Calculated properties

monoclinic ZrO₂ (P2₁/c), under biaxial strain of -1.6% in the (010) plane
functional: MACE-MPA-0 (machine-learned potential)
V/N: 12 Å3/atom
lab value: unstrained ZrO2 (P21/c): volume = 11.70 Å³/atom (diffraction)

In6As5Sb (P3m1)
functional: DFT-LDA
calculated band gap E_g: 0.0 eV

L12 TiAl₃ (Pm3̄m)
functional: DFT (PBEsol)
B_0: 112 GPa
lab value: TiAl3 (tI8, I4/mmm): bulk modulus = 105.6 GPa (polycrystal, average of single-crystal constants)

ScCu₂InO₄ (P3̄m1)
functional: DFT (PBEsol)
electron effective mass: 0.49 m0

LaLuS₃ (P2₁/m)
functional: DFT (PBE)
remark: doubtful
interaxial angle β in the conventional cell: 95.33 °

HgZnS2 (Cm)
functional: SCAN
electron effective mass: 0.10 m0

pyrite-type PtAs₂
functional: r2SCAN meta-GGA
B_0: 154 GPa
lab value: bulk modulus = 224 GPa (cubic pyrite, powder, synchrotron X-ray diffraction in diamond anvil cell)

HgIn2S4 (P-42m)
functional: r2SCAN meta-GGA
formation energy: -0.6 eV per atom